Calculated properties

Crystal, Space group, System, Method, Remark, Result, lab value
Mo₃S₈W, "Cm, #8", "uniaxially strained by +1.5% along [001], zero transverse strain", PBE+D3(BJ), -, lowest ω_opt(Γ) (< 0 if imaginary) 34.26 cm⁻¹; one-third of the trace of the high-frequency dielectric tensor 12.80; static refractive index n(0) averaged over directions 3.578, -
CHf₄N₄Ti, "R3m, #160", -, SevenNet-l3i5 (machine-learned potential), -, lowest ω_opt(Γ) (< 0 if imaginary) 66.69 cm⁻¹, -
AlLa₂O₆Sc, "R3̄, #148", -, SevenNet-0 (machine-learned potential), -, lowest ω_opt(Γ) (< 0 if imaginary) 35.81 cm⁻¹, -
Se₂Ta, -, isolated sheet, PBE, -, lowest ω_opt(Γ) (< 0 if imaginary) 131.0 cm⁻¹, -
C₂NbSi, "P3m1, #156", -, PET-OMat-S (machine-learned potential), -, lowest ω_opt(Γ) (< 0 if imaginary) 44.18 cm⁻¹, -
O₆PbSr₂Zr, "P4/mmm, #123", -, LDA, -, lowest ω_opt(Γ) (< 0 if imaginary) -188.3 cm⁻¹; one-third of the trace of the high-frequency dielectric tensor 4.802; static refractive index n(0) averaged over directions 2.191; optical birefringence (extraordinary minus ordinary) -0.023, -
CuRh₃, "Pmmm, #47", -, AM05, -, lowest ω_opt(Γ) (< 0 if imaginary) 135.2 cm⁻¹, -
fluorite CaF₂, -, (111)-plane biaxial strain: +1%, LDA, -, lowest ω_opt(Γ) (< 0 if imaginary) 263.9 cm⁻¹; one-third of the trace of the high-frequency dielectric tensor 2.363, "unstrained CaF2 (fluorite, Fm-3m): electronic permittivity = 2.05 (300 K, FT-IR reflectivity and transmittance with Lorentz fit)"
cubic perovskite CsF₃Hg, -, (001)-plane biaxial strain: +2.4%, PBEsol, -, lowest ω_opt(Γ) (< 0 if imaginary) 49.28 cm⁻¹; one-third of the trace of the high-frequency dielectric tensor 3.305, -
AgH4YO4, P2/m, -, MACE-MPA-0+D3(BJ) (machine-learned potential), -, lowest ω_opt(Γ) (< 0 if imaginary) -96.28 cm⁻¹, -
AgBe₄Zn, "F4̄3m, #216", -, PET-OMat-S (machine-learned potential), -, lowest ω_opt(Γ) (< 0 if imaginary) 157.8 cm⁻¹, -
WMoSe4, -, sheet, GFN1-xTB (tight binding), -, lowest ω_opt(Γ) (< 0 if imaginary) 88.42 cm⁻¹, -
C₂TiZr, "P4/mmm, #123", -, PBEsol, -, lowest ω_opt(Γ) (< 0 if imaginary) 248.2 cm⁻¹, -
PbO, -, sheet, PBE, -, lowest ω_opt(Γ) (< 0 if imaginary) 78.38 cm⁻¹, -
Al₂Ru, "I4/mmm, #139", "uniaxially strained by +2% along [100], zero transverse strain", SevenNet-0 (machine-learned potential), -, lowest ω_opt(Γ) (< 0 if imaginary) 137.7 cm⁻¹, -
BiSbSeTe₂, -, isolated sheet, LDA, -, lowest ω_opt(Γ) (< 0 if imaginary) 44.17 cm⁻¹, -
BaSe₂, "I4/mmm, #139", -, r2SCAN, -, lowest ω_opt(Γ) (< 0 if imaginary) 54.84 cm⁻¹, -
Co₂Ga₅Ru₃, "R3̄m, #166", -, SevenNet-0 (machine-learned potential), -, lowest ω_opt(Γ) (< 0 if imaginary) 75.14 cm⁻¹, -
GaIn₃S₂Se₂, "P3m1, #156", -, PBE+D3(BJ), -, lowest ω_opt(Γ) (< 0 if imaginary) 20.16 cm⁻¹, -
AuCu I, -, (001)-plane biaxial strain: -2%, EAM (force field), doubtful: it relaxed to a cell whose proportions differ from the given one's by over 8%, lowest ω_opt(Γ) (< 0 if imaginary) 127.0 cm⁻¹, -
half-Heusler HfNiSi, -, -, r2SCAN, -, lowest ω_opt(Γ) (< 0 if imaginary) 243.3 cm⁻¹, -
CoFe₃, "P4/mmm, #123", -, MEAM (force field), -, lowest ω_opt(Γ) (< 0 if imaginary) 214.8 cm⁻¹, -
GeN₈Si₅, "Pm, #6", -1.5% uniaxial strain parallel to [010], PBE, -, lowest ω_opt(Γ) (< 0 if imaginary) 154.6 cm⁻¹, -
IrLaSi₃, "I4mm, #107", "under biaxial strain of -2.25% in the (110) plane, other dimensions fixed", PBEsol, -, lowest ω_opt(Γ) (< 0 if imaginary) 118.9 cm⁻¹, -
AgCl₂Li, "Pmn2₁, #31", -, SevenNet-0 (machine-learned potential), -, lowest ω_opt(Γ) (< 0 if imaginary) 24.19 cm⁻¹, -
AsGa, -, (001)-plane biaxial strain: +3%, SevenNet-0 (machine-learned potential), -, lowest ω_opt(Γ) (< 0 if imaginary) 207.3 cm⁻¹, -
2H-Si, -, +1.6% uniaxial strain parallel to [0001], LDA, -, lowest ω_opt(Γ) (< 0 if imaginary) 101.9 cm⁻¹, -
Al₂NbNi, "I4̄m2, #119", "under biaxial strain of +3% in the (001) plane, other dimensions fixed", PBE, -, lowest ω_opt(Γ) (< 0 if imaginary) 110.3 cm⁻¹, -
InSbSeTe₂, -, isolated sheet, PBEsol, -, lowest ω_opt(Γ) (< 0 if imaginary) 25.75 cm⁻¹, -
HfTa, "P4/mmm, #123", -, MACE-MPA-0 (machine-learned potential), -, lowest ω_opt(Γ) (< 0 if imaginary) 67.51 cm⁻¹, -
La2AlAs3, P-6m2, -, PET-MAD-S 1.6 (machine-learned potential), -, lowest ω_opt(Γ) (< 0 if imaginary) -37.03 cm⁻¹, -
KLaO₆Zr₂, "Pmm2, #25", -, PBEsol, -, lowest ω_opt(Γ) (< 0 if imaginary) 42.93 cm⁻¹, -